{"formula": "orthorhombic Ga₄P₂AsSb", "sg": "Pmm2", "xc": "GFN1-xTB (tight binding)", "volume per atom [Å^3/atom]": 24.3}
{"formula": "TiCu", "sg": "R-3m", "experiment": "TiCu (P4/nmm): formation enthalpy = -19.2 kJ/mol (powder, high-temperature calorimetry)", "xc": "DFT (LDA)", "heat of formation [eV atom⁻¹]": 0.09}
{"formula": "orthorhombic In₃Sb", "sg": "Pmm2", "xc": "WC", "calculated energy band gap [eV]": 0.00}
{"formula": "tetragonal Sc₃AlN₄", "sg": "I4/mmm", "xc": "DFT-r2SCAN", "remark": "without LO-TO splitting", "ω_max(Γ) [cm-1]": 613}
{"formula": "tetragonal rutile tin dioxide", "experiment": "shear modulus = 101.7 GPa, Young's modulus = 263 GPa (298 K), C11 = 261.7 GPa (cassiterite (rutile structure), 298 K), C12 = 177.2 GPa (cassiterite (rutile structure), 298 K), C13 = 155.5 GPa (cassiterite (rutile structure), 298 K), C33 = 449.6 GPa (single crystal)", "xc": "rigid-ion Morse (force field)", "GH [GPa]": 116.7, "Hill Young's modulus EH [GPa]": 296.1, "elastic modulus C11 [GPa]": 302.1, "elastic modulus C12 [GPa]": 188.0, "elastic modulus C13 [GPa]": 131.3, "elastic modulus C33 [GPa]": 421.5}
{"formula": "hexagonal KGaSiO₄", "sg": "P6₃", "xc": "DFT (LDA)", "heat of formation [eV atom⁻¹]": -2.71}
{"formula": "monoclinic TaNbO₅", "sg": "P2/m", "case": "[010], [100] shear strain component = +3.38%", "xc": "DFT-PBEsol", "average nearest-neighbor distance [angstrom]": 1.893, "shortest Nb–neighbor distance in the first coordination shell [angstrom]": 1.845, "longest center-to-vertex distance in the Nb coordination polyhedron [angstrom]": 2.209}
{"formula": "molybdenum trioxide", "case": "freestanding sheet", "xc": "DFT-PBEsol", "unit cell dimension a [angstrom]": 3.672, "lattice constant b [angstrom]": 3.853, "average nearest-neighbor distance [angstrom]": 1.760, "out-of-plane distance between the outermost atoms [angstrom]": 6.276}
{"formula": "hexagonal TiSiC₂", "sg": "P6₃mc", "case": "+3% biaxial strain in (0001), no Poisson relaxation", "xc": "DFT-PBEsol", "harmonic mean of the directional hole effective masses [m_0]": 0.910, "energy relative to the unstrained structure [meV/atom]": 26.72, "average in-plane normal stress (+ tensile, − compressive) [GPa]": 12.37}
{"formula": "tetragonal HfZrC₂", "sg": "P4/mmm", "case": "uniaxial [100] strain of -1.5%", "xc": "PET-OMAD-S (machine-learned potential)", "remark": "without LO-TO splitting", "ω_max(Γ) [cm-1]": 546}
{"formula": "rhombohedral SrZrPd₂Bi₂", "sg": "R3m", "xc": "PET-OMat-S (machine-learned potential)", "heat of formation [eV atom⁻¹]": -0.65}
{"formula": "orthorhombic Sn₅S₂Se₃", "sg": "Immm", "case": "at 0.5 GPa", "xc": "DFT-PBEsol", "calculated energy band gap [eV]": 0.00}
{"formula": "monoclinic Mg₂Zn₃O₅", "sg": "C2/m", "case": "[010], [100] shear strain component = +4.5%", "xc": "DFT-PBE", "remark": "doubtful", "harmonic mean of the directional hole effective masses [m_0]": 1.034}
{"formula": "trigonal InAl₅P₆", "sg": "P31m", "xc": "MACE-MPA-0+D3(BJ) (machine-learned potential)", "volume per atom [Å^3/atom]": 21.1}
{"formula": "rhombohedral LiBiTe₂", "sg": "R3m", "xc": "PET-MAD-S 1.6 (machine-learned potential)", "volume per atom [Å^3/atom]": 38.0}
{"formula": "orthorhombic Cd₄HgS₅", "sg": "Imm2", "case": "+3% biaxial strain in (001), no Poisson relaxation", "xc": "DFT (LDA)", "electron effective mass m* [m_0]": 0.05}
{"formula": "trigonal K₁₄Co₂O₉", "sg": "P3̄", "xc": "PBE+U", "net spin moment [μB per atom]": 0.24}
{"formula": "3R-tantalum disulfide", "case": "at 1 GPa", "xc": "r2SCAN+rVV10", "near-Fermi-level density of states (DOS, window half-width ≈ 0.2 eV) [states/eV per atom]": 0.738, "average Fermi velocity [10⁵ m/s]": 2.735}
{"formula": "BaPb2Sn3O9", "sg": "P4/mmm", "case": "+1% biaxial strain in the (001) plane", "xc": "DFT-PBE", "remark": "doubtful", "harmonic mean of the directional hole effective masses [m_0]": 1.624}
{"formula": "cubic MgZnRh₄O₈", "sg": "F4̄3m", "xc": "SevenNet-0+D3(BJ) (machine-learned potential)", "lowest optical phonon frequency at Γ (imaginary shown as negative) [cm-1]": 87.11}
{"formula": "rhombohedral GeBiSbTe₄", "sg": "R3̄m", "case": "uniaxial [11̄00] strain of -1%", "experiment": "unstrained GeBiSbTe4 (trigonal, R-3m): band gap = 0.2 eV", "xc": "HSE03", "calculated lowest direct band-gap energy E_dir [eV]": 0.654}
{"formula": "rhombohedral InGa₂N₃", "sg": "R3", "xc": "rev-vdW-DF2", "calculated energy band gap [eV]": 0.61}
{"formula": "hexagonal WRuP₂Cl₂", "sg": "P6̄m2", "xc": "DFT-PBEsol", "near-Fermi-level density of states (DOS, window half-width ≈ 0.2 eV) [states/eV per atom]": 0.463}
{"formula": "tetragonal Mn₆InGaN₂", "sg": "P4/mmm", "case": "-4.5% biaxial strain in (001), no Poisson relaxation", "xc": "DFT-PBEsol", "average nearest-neighbor distance [angstrom]": 1.972, "shortest Mn–neighbor distance in the first coordination shell [angstrom]": 1.804, "longest center-to-vertex distance in the Mn coordination polyhedron [angstrom]": 1.907}
{"formula": "monoclinic bismuth phosphate", "sg": "P2₁/c", "case": "with the lattice vectors of BiAsO₄", "xc": "DFT-PBEsol", "average nearest-neighbor distance [angstrom]": 1.696, "mean distance between the phosphorus site and the 4 closest atoms [angstrom]": 1.573}
{"formula": "ZrSSe", "sg": "P3m1", "xc": "rev-vdW-DF2", "remark": "without LO-TO splitting", "ω_max(Γ) [cm-1]": 305}
{"formula": "monoclinic YGaSc₂Al₂N₆", "sg": "C2", "case": "at 2 GPa", "xc": "DFT-PBEsol", "electron effective mass m* [m_0]": 0.40}
{"formula": "trigonal TiMoCN", "sg": "P3m1", "case": "uniaxial [11̄00] strain of -1%", "xc": "CHGNet 0.3.0 (machine-learned potential)", "energy relative to the unstrained structure [meV/atom]": 0.609, "longitudinal stress in uniaxial tension (+) or compression (−) [GPa]": -1.908}
{"formula": "trigonal WMoSSe₃", "sg": "P3m1", "case": "uniaxial [112̄0] strain of -1%", "xc": "PBE+D3(BJ)", "harmonic mean of the directional hole effective masses [m_0]": 0.860, "energy relative to the unstrained structure [meV/atom]": 1.220, "longitudinal stress in uniaxial tension (+) or compression (−) [GPa]": -1.998}
{"formula": "WSTe", "sg": "P-3m1", "xc": "SevenNet-0+D3(BJ) (machine-learned potential)", "lowest optical phonon frequency at Γ (imaginary shown as negative) [cm-1]": 22.25}
{"formula": "orthorhombic magnesium silicon arsenide", "sg": "Pna2₁", "xc": "SevenNet-l3i5 (machine-learned potential)", "B0 [GPa]": 58}
{"formula": "rhombohedral AgCu₂Al", "sg": "R3m", "xc": "EAM (force field)", "elastic modulus C44 [GPa]": 30.17, "Poisson's ratio (Voigt–Reuss–Hill average)": 0.375, "longitudinal sound speed in the polycrystalline material [km/s]": 4.598, "vt (polycrystal) [km/s]": 2.055, "elastic Debye temperature θD [K]": 282.3}